First-principles data

Calculations on B2 MnNi [Pm$\bar{3}$m] with r2SCAN meta-GGA yield a volume of 12.4 Å³/atom. Experiment gives MnNi (Pm-3m) a volume of 13.23 Å³/atom (diffraction).
With r2SCAN meta-GGA, we obtain for Ti2V2Co [I4/mmm] a volume of 13.9 Å³/atom.
Calculations on K$_{2}$Pb$_{2}$O$_{3}$ [I2$_{1}$3] with r2SCAN+rVV10 yield a volume of 20.8 Å³/atom. Experimentally, it has a volume of 21.31 Å³/atom (diffraction).
With r2SCAN meta-GGA, we obtain for CaGaGeH [P3m1] a volume of 17.5 Å³/atom. In experiments on it, the volume is 17.90 Å³/atom (diffraction).
Calculations on V3Mn4Al [Pmmm] (no spin) with r2SCAN meta-GGA yield a volume of 11.7 Å³/atom.
With r2SCAN meta-GGA, we obtain for GdThBi$_{2}$ [R$\bar{3}$m] a volume of 33.3 Å³/atom.
With r2SCAN meta-GGA, we obtain for Sc$_{5}$PS$_{4}$ [Immm] a volume of 17.9 Å³/atom.
Calculations on ikunolite (Bi$_{4}$S$_{3}$) with r2SCAN+D4 yield a volume of 28.9 Å³/atom. Experimentally, it has a volume of 27.83 Å³/atom (diffraction).
Calculations on Na$_{3}$SbTe$_{3}$ [P2$_{1}$3] with r2SCAN meta-GGA yield a volume of 32.0 Å³/atom.
With r2SCAN+rVV10, we obtain for Sb$_{2}$Se$_{2}$S [Pnma] a volume of 27.2 Å³/atom.
With r2SCAN meta-GGA, we obtain for Li3Ni4Cu [Pmna] a volume of 10.9 Å³/atom.
Calculations on RaBiO$_{2}$Br [Cmcm] with r2SCAN+rVV10 yield a volume of 24.0 Å³/atom.
Calculations on Fe$_{2}$Ir [I4/mmm] with r2SCAN meta-GGA yield a volume of 13.0 Å³/atom.
Calculations on Fe3Al3Si2 [P-1] with r2SCAN meta-GGA yield a volume of 12.5 Å³/atom.
With HSE06+D3, we obtain for alacránite (As$_{8}$S$_{9}$) [P2/c] a volume of 23.3 Å³/atom. In experiments on it, the volume is 24.85 Å³/atom (diffraction).
With r2SCAN meta-GGA, we obtain for HfTa$_{2}$B$_{6}$ [P6/mmm] a volume of 9.3 Å³/atom.